Calculated properties

Calculations on V2W4Mo3 (space group P-3m1) with DFT (r2SCAN) yield a density ρ of 13.68 g/cm³, an energy relative to competing phases of 17 meV atom⁻¹, an E_coh per atom of 6.54 eV/atom and a density of states at the Fermi level of 0.44 per eV per atom.

With DFT (r2SCAN), we obtain for Y4S3 (space group Cmmm) an E_surf for the lowest-energy termination of the most easily formed face of 0.66 J/m^2 and a work function Φ for the most stable facet and termination of 2.63 eV.

With r2SCAN+rVV10, we obtain for a (120)-oriented In₉Cu₄Ca₁₁ surface (space group Cmmm, No. 65) a surface energy per unit area of 1.00 J/m^2.

With DFT (r2SCAN), we obtain for GaMg₆Ge₂ (space group P-62m, No. 189) a net magnetization of 0.00 Bohr magnetons per atom.

Calculations on LaRbO₂ (space group R-3m, No. 166) with DFT (r2SCAN) yield a shear elastic modulus of 37 GPa and an E of 94 GPa.

With DFT (r2SCAN), we obtain for orthorhombic tin(II) sulfide (space group Pnma, No. 62) (temperature: 300, carriers: holes, doping: 19) an ε∞ (AMSET input) of 12.4.

With r2SCAN+D4, we obtain for a (100)-oriented RhGeTe₄ surface (space group C2/m, No. 12) a surface energy per unit area of 0.22 J/m^2.

Calculations on interstitial F in Pt3Si (space group C2/m) with DFT (r2SCAN) yield a change in cell volume induced by one extra fluorine atom of 14.3 Å3 and a change in total magnetic moment of the cell on adding one F atom of 0.00 μB.

With DFT (r2SCAN), we obtain for the (001) surface of Sr2Nb5O9 (space group P4/mmm) (remark: on the Sr side of (001), C next to Nb and Sr, H to Nb) a CH₄ dissociated-state energy with the fragments next to each other (r2SCAN meta-GGA) of -1.45 eV.

Calculations on Ca4CoO6 (space group R-3c) (double counting: following, kelvin: 600) with r2SCAN+DMFT at 600 K, paramagnetic yield a DMFT long-time local moment along one axis in the paramagnetic state, maximum over sites of 0.97 μB and a largest DMFT instantaneous on-site magnetic moment (z component) of 1.53 μB.

Calculations on a (01-11)-oriented BeCaO₂ surface (space group P3₁21, No. 152) with DFT (r2SCAN) yield a surface energy per unit area of 1.42 J/m^2.

Calculations on a (10-10)-oriented V₅Tl₃O₁₄ surface (space group P31m, No. 157) with DFT (r2SCAN) yield a surface energy per unit area of 0.47 J/m^2.

With DFT (r2SCAN), we obtain for Hf₂ScSb (space group Cmcm, No. 63) a mean atomic volume of 23.0 Å^3/atom.

With r2SCAN0, we obtain for AlPr₇Cs₂₄O₂₄ (space group Cm, No. 8) (remark: 4f moments left out) a net magnetization of 0.00 Bohr magnetons per atom.

Calculations on ZnBa₃ON₂ (space group P4/mmm, No. 123) with r2SCAN+rVV10 yield a net magnetization of 0.00 Bohr magnetons per atom.

Calculations on a (100)-oriented Ga₂Ca₂GeO₇ surface (space group P2₁, No. 4) with DFT (r2SCAN) yield a surface energy per unit area of 1.03 J/m^2.

With r2SCAN+rVV10, we obtain for a (010)-oriented TiZr₂N₃ surface (space group Immm, No. 71) a surface energy per unit area of 1.77 J/m^2.

Calculations on a dilute Ru solute in Hf3ZrN2 (space group C2/m) with DFT (r2SCAN) yield a ruthenium heat of solution of 1.32 eV, a ΔH_sol(Ru) at saturation of 2.92 eV and a Ru impurity relaxation volume Ω_rel of 16.4 Å3.

With DFT (r2SCAN), we obtain for a (211)-oriented Mo₇W₂₄Zr surface (space group Fm-3m, No. 225) a surface energy per unit area of 3.53 J/m^2.

With r2SCAN+rVV10, we obtain for a (0001)-oriented BiSb₃Te₆ surface (space group R3m, No. 160) (terminated at a different atomic plane) a surface energy per unit area of 0.17 J/m^2.

With DFT (r2SCAN), we obtain for Nb₂TaSi₂ (space group P4/mbm, No. 127) an average formation energy E_f for a vacancy set of 1.51 eV.

Calculations on Hg₅AgPd₆ (space group P2/m, No. 10) with DFT (r2SCAN) yield a mean atomic volume of 17.2 Å^3/atom.

Calculations on CrSbSe4 (space group C2/m) with r2SCAN+rVV10 (remark: the magnetic order is undecided) yield a net magnetization of 0.00 Bohr magnetons per atom.

Calculations on CdSrGeS₄ (space group Ama2, No. 40) with an estimate of Ce³⁺'s light (r2SCAN+U ΔSCF and a learned potential's force constants) yield a predicted Stokes shift ΔS of the Ce³⁺ activator of 0.18 eV and an est. emission FWHM per band (Ce³⁺ doublet, 300 K) of 166 meV.

Calculations on Ga₈Cu₄Yb (space group I4/mmm, No. 139) with DFT (r2SCAN) yield a mean atomic volume of 15.2 Å^3/atom. Measurements on Ga8Cu4Yb (I4/mmm) find a volume of 14.84 Å³/atom (296 K, diffraction).

Calculations on the (0001) surface of Rh3TlPbS2 (space group R-3m) with r2SCAN+rVV10 yield an electron work function of 4.70 eV.

With DFT (r2SCAN), we obtain for a (110)-oriented NiTi₂ surface (space group Fd-3m, No. 227) a H adsorption energy (r2SCAN) of -1.29 eV, a S adsorption energy (r2SCAN) of -3.872 eV and a r²SCAN adsorption energy difference ΔE_H* − ΔE_S* of 2.58 eV.

With DFT (r2SCAN), we obtain for HfReSi (space group P-62m) a formation enthalpy of -0.84 eV/atom.

With r2SCAN+rVV10, we obtain for the (041) surface of Sr3Ir (space group Cmcm) a surface energy per unit area of 0.44 J/m^2.

Calculations on MoY₂O₆ (space group P2₁2₁2₁, No. 19) with hybrid DFT (HSE06) yield a calculated Eg of 3.93 eV.

With DFT (r2SCAN), we obtain for the (11-21) surface of HfCoGa (space group P-62m) a F adsorption energy (r2SCAN) of -2.282 eV.

Calculations on a (10-14)-oriented rhombohedral perovskite lanthanum aluminum oxide surface with DFT (r2SCAN) yield an ionization potential (IP) of 6.43 eV.